DFT results

crystal	symmetry	system	theory	remark	result	experimental value
Lu2BiTe	R-3m	-	PBEsol+SOC	-	density of states within about 0.2 eV of the Fermi energy 0.415 states/eV per atom	-
lead telluride (PbTe)	P4_2/mnm	on the lattice of HgTe	GGA-PBEsol	without LO-TO splitting	highest Γ-point phonon frequency 183 cm-1	unstrained PbTe (rocksalt, Fm-3m): highest zone-centre phonon 25.81 cm⁻¹ (single crystal, 100 K, inelastic neutron scattering)
ordered Ba0.5Sr0.5F	R-3m	-	r2SCAN+SOC	-	enthalpy of formation -3.10 eV atom⁻¹	-
zinc-blende gallium antimonide	F-43m	-2% biaxial strain in the (001) plane	r²SCAN	-	ΔE vs. the undeformed cell 6.970 meV/atom; average in-plane stress (tensile positive) -1.992 GPa	-